First-principles data

BaZnOS in Cmcm by r2SCAN+rVV10 -> ΔHf -2.10 eV atom⁻¹
orthorhombic SiP by r2SCAN0 -> ΔHf -0.20 eV atom⁻¹; vs expt.: formation enthalpy -62 kJ/mol (298 K, relative to white phosphorus)
TaCl₅ in C2/m by r2SCAN, corrected for spin-orbit coupling -> ΔHf -1.59 eV atom⁻¹; vs expt.: formation enthalpy -205.2 kcal/mol (298 K)
AlB2-type MgB2 in P6/mmm by revPBE -> ΔHf -0.12 eV atom⁻¹; vs expt.: formation enthalpy -51.5 kJ/mol, or -0.178 eV/atom (calorimetry)
hexagonal Sc₃In in P6₃/mmc by r2SCAN meta-GGA -> ΔHf -0.38 eV atom⁻¹
D022 TaAl₃ in I4/mmm by vdW-DF-cx -> ΔHf -0.31 eV atom⁻¹; vs expt.: formation enthalpy -26.1 kcal/mol, or -0.283 eV/atom (298 K)
LiCu3TiS4 in P-43m by vdW-DF2 -> ΔHf -0.94 eV atom⁻¹
thenardite (Na₂SO₄) in Fddd by BLYP -> ΔHf -1.78 eV atom⁻¹; vs expt.: formation enthalpy -1384.5 kJ/mol (298 K)
VOCl in Pmmn by GGA-PBE -> ΔHf -1.81 eV atom⁻¹; vs expt.: formation enthalpy -609 kJ/mol (orthorhombic)
B33 HfPt by BLYP -> ΔHf -1.21 eV atom⁻¹; vs expt.: formation enthalpy -226 kJ/mol (experimental value quoted from Gachon et al.)
Ba₃NiTa₂O₉ in P-3m1 by B3LYP -> ΔHf -3.06 eV atom⁻¹
wolframite-type MgMoO₄ by DFT-LDA -> ΔHf -2.61 eV atom⁻¹; vs expt.: MgMoO4 (C2/m): formation enthalpy -329.9 kcal/mol (298 K)
EuPO₄ in P2₁/c by HSE06 hybrid DFT -> ΔHf -2.86 eV atom⁻¹; vs expt.: formation enthalpy -1870 kJ/mol, or -3.231 eV/atom (powder, 298 K, oxide melt solution calorimetry)
spinel Ag₂WO₄ by BEEF-vdW -> ΔHf -1.30 eV atom⁻¹; vs expt.: Ag2WO4 (phase not stated): formation enthalpy -221.2 kcal/mol (298 K)
layered LiCoO₂ by r2SCAN+D3 -> ΔHf -1.79 eV atom⁻¹; vs expt.: formation enthalpy -679.6 kJ/mol, or -1.761 eV/atom (powder, 300 K)
CsCeCdSe₃ in Cmcm by r2SCAN+D3 -> ΔHf -1.61 eV atom⁻¹
CsCdAuS2 in Cmme by HSEsol -> ΔHf -0.82 eV atom⁻¹
TiAu2 in I4/mmm by r2SCAN meta-GGA -> ΔHf -0.48 eV atom⁻¹
Li2CdGeS4 in Pmn21 by PBE0 -> ΔHf -0.98 eV atom⁻¹
Li(H2SeO3)(HSeO3) in Pc by RPBE (remark: it relaxed far from the starting structure) -> ΔHf -0.94 eV atom⁻¹; vs expt.: formation enthalpy -1371.7 kJ/mol (single crystal, 298.15 K, solution calorimetry)
D03 Fe₃Al by rVV10 -> ΔHf -0.19 eV atom⁻¹; vs expt.: formation enthalpy -78 kJ/mol, or -0.202 eV/atom (assessed experimental data)
calcium ferrite-type SrIn₂O₄ by HSE06 hybrid DFT -> ΔHf -2.02 eV atom⁻¹
chalcopyrite ZnGeP₂ in I-42d by BEEF-vdW -> ΔHf -0.23 eV atom⁻¹; vs expt.: formation enthalpy -96.7 kJ/mol
VCo₃ in P6₃/mmc by revPBE+D3 -> ΔHf -0.21 eV atom⁻¹
Cu2ZnSnSe4 in I-42m by r2SCAN meta-GGA -> ΔHf -0.47 eV atom⁻¹; vs expt.: Cu2ZnSnSe4 (I-4): formation enthalpy -392 kJ/mol (calorimetry of direct synthesis from the elements)
1:2 ordered perovskite Ba₃MgTa₂O₉ by SCAN -> ΔHf -3.32 eV atom⁻¹
PbTaSe₂ in P-6m2 by revTPSS -> ΔHf -0.67 eV atom⁻¹
KPb2Cl5 in P21/c by GGA-PBEsol (remark: it relaxed far from the starting structure) -> ΔHf -1.41 eV atom⁻¹
AlB2-type ThSi₂ by LAK -> ΔHf -0.57 eV atom⁻¹; vs expt.: formation enthalpy -174.1 kJ/mol (hexagonal, 298 K)
cervantite (SbO₂) by GGA-PBEsol -> ΔHf -1.41 eV atom⁻¹; vs expt.: formation enthalpy -214 kcal/mol for Sb2O4 (orthorhombic, 298 K)
antifluorite Be2B in Fm-3m by PBE+D3 -> ΔHf 0.06 eV atom⁻¹; vs expt.: formation enthalpy -16.7 kcal/mol, or -0.241 eV/atom (298 K)
InBr in Cmcm by r2SCAN+D4 -> ΔHf -0.76 eV atom⁻¹; vs expt.: formation enthalpy -0.8996 eV/atom (298 K)